DFT results

Q: What does an estimate of Ce³⁺'s light (r2SCAN+U ΔSCF and a learned potential's force constants) give for Al3 La1 O7 Sr1 (space group Cmm2, orthorhombic)?
A: The Ce(III) luminescence Stokes shift (est.) is 0.24 eV and the predicted full width at half maximum of each of the two Ce³⁺ emission sub-bands at room temperature is 204 meV.

Task: estimate the an estimate of Ce³⁺'s light (r2SCAN+U ΔSCF and a learned potential's force constants) result for stillwellite-type LaGeBO5 (space group P3121, trigonal).
Answer: Ce(III) luminescence Stokes shift (est.) 0.55 eV and predicted full width at half maximum of each of the two Ce³⁺ emission sub-bands at room temperature 296 meV

Task: estimate the an estimate of Ce³⁺'s light (r2SCAN+U ΔSCF and a learned potential's force constants) result for LaMgAl3O7 (space group Cmm2).
Answer: Ce(III) luminescence Stokes shift (est.) 0.36 eV and predicted full width at half maximum of each of the two Ce³⁺ emission sub-bands at room temperature 246 meV

Q: What does an estimate of Ce³⁺'s light (PBEsol ΔSCF and a learned potential's force constants) give for C2 La1 Na1 O6 (space group Pmc21, orthorhombic)?
A: The Ce(III) luminescence Stokes shift (est.) is 0.32 eV and the predicted full width at half maximum of each of the two Ce³⁺ emission sub-bands at room temperature is 238 meV.